Simulation summary

We ran HSE06+BSE on α-MoO3 and found that its binding energy E_bind of the lowest momentum-direct exciton is 1.108 eV, its energy of the first bright exciton is 2.981 eV and its refractive index at 589 nm including excitonic effects is 2.491. In the lab, it shows a refractive index of 2.3.

We ran LDA on anti-ReO3-type Na3N and found that its incompressibility is 26 GPa.

We ran ωB97X on RbCrI3 [No. 12] and found that its computed bandgap energy is 6.92 eV.

We ran PBEsol on Ag3ZrSe4 [Fmm2] and found that its mean density of states in a window of roughly ±0.4 eV centred on EF is 0.631 states/eV per atom.

When Ba2SrO3 [Immm] (Immm order) is calculated with r2SCANh, the computed bandgap energy is 3.34 eV.

We ran EAM (force field) on Ti3MoCu4 [No. 166] and found that its incompressibility is 130 GPa.

When Mg2Ni2Si3 [No. 12] (ε_[100] = -1%, uniaxial) is calculated with r2SCAN, the mean density of states in a window of roughly ±0.2 eV centred on EF is 0.277 states/eV per atom, the strain-induced change in total energy is 0.883 meV atom⁻¹ and the uniaxial stress σ (positive in tension) is -1.942 GPa.

We ran r2SCAN+rVV10 on SnC2O4 [No. 15] (-1.5% (001) biaxial strain) and found that its cell volume per atom is 12.9 Å^3/atom.

We ran PBEsol on YCr2Si2 [I4/mmm] (-1% biaxial strain in the (001) plane) and found that its net magnetization is 0.00 μ_B/atom.

We ran rVV10 on C3H12GaN [R3m] (at 4 GPa) and found that its lowest optical-branch frequency at the BZ center (negative for an imaginary mode) is -212.7 cm⁻¹.

When CsRbP2O5 [No. 1] is calculated with r2SCAN (remark: doubtful: it includes the strain energy of another functional's geometry), the formation energy from the elements is -2.14 eV per atom.

We ran r2SCAN+D3(BJ)-ATM on C6H8FNO2 [P41] and found that its cell volume per atom is 8.2 Å^3/atom. As measured, it has a volume of 8.45 Å³/atom (150 K, diffraction).

We ran r2SCAN on Zr5Si4 [No. 166] (+1.5% (0001) biaxial strain) and found that its εzz (z normal to the (0001) plane) is -2.143 %.

When GdCuSTe [No. 166] (ε_[0001] = +0.5%, uniaxial) is calculated with PBEsol, the average transverse strain is -0.175 %.

When MoCu5 [No. 189] is calculated with r2SCAN, the mean density of states in a window of roughly ±0.2 eV centred on EF is 0.488 states/eV per atom.

We ran HSE06+BSE on CsSrBi [No. 129] (under 2 GPa pressure) and found that its 50th-percentile optical transition energy is 3.249 eV.

When MoSi2 [P4/mmm] (on the lattice of FeSi2) is calculated with HSEsol, the mean density of states in a window of roughly ±0.2 eV centred on EF is 0.363 states/eV per atom and the avg. Fermi velocity vF is 5.952 10⁵ m/s.

We ran LDA on Mn8Ge [No. 139] (+0.8% (001) biaxial strain) and found that its mean density of states in a window of roughly ±0.2 eV centred on EF is 1.230 states/eV per atom.

When Co5Ni3 [I-4m2] is calculated with PBEsol+DMFT, the maximum dynamically screened moment of a d shell in the paramagnetic state is 1.019 μB, the maximum short-time (τ = 0) d-shell moment is 1.671 μB and the quasiparticle mass enhancement factor m*/mb is 2.444.

We ran rev-vdW-DF2 on Zr3PtS6Se2 [No. 156] (under biaxial strain of -4.5% in the (0001) plane, other dimensions fixed) and found that its strain-induced change in total energy is 50.94 meV atom⁻¹ and its average in-plane stress (σxx + σyy)/2 (tensile > 0) is -8.453 GPa.

We ran HSE03 on Nb4W5 [No. 139] (ε_[110] = +1.2%, uniaxial) and found that its mean density of states in a window of roughly ±0.2 eV centred on EF is 0.539 states/eV per atom.

When α-Sr2VO4 [I4/mmm] (+1.5% biaxial strain in the (001) plane) is calculated with CHGNet 0.3.0 (machine-learned potential), the cell volume per atom is 13.8 Å^3/atom. In the lab, unstrained Sr2VO4 (I4/mmm) shows a volume of 13.22 Å³/atom (diffraction).

We ran LDA on MoNi4 [No. 87] (under biaxial strain of +2% in the (110) plane, other dimensions fixed) and found that its mean density of states in a window of roughly ±0.2 eV centred on EF is 1.095 states/eV per atom.

We ran SevenNet-0 (machine-learned potential) on NbCo8 [No. 139] and found that its polycrystalline shear modulus in the Voigt-Reuss-Hill approximation is 61.57 GPa, its VRH-averaged elastic modulus E is 165.2 GPa, its c11 is 280.2 GPa, its c12 is 88.50 GPa, its c13 is 152.1 GPa and its c33 is 220.0 GPa.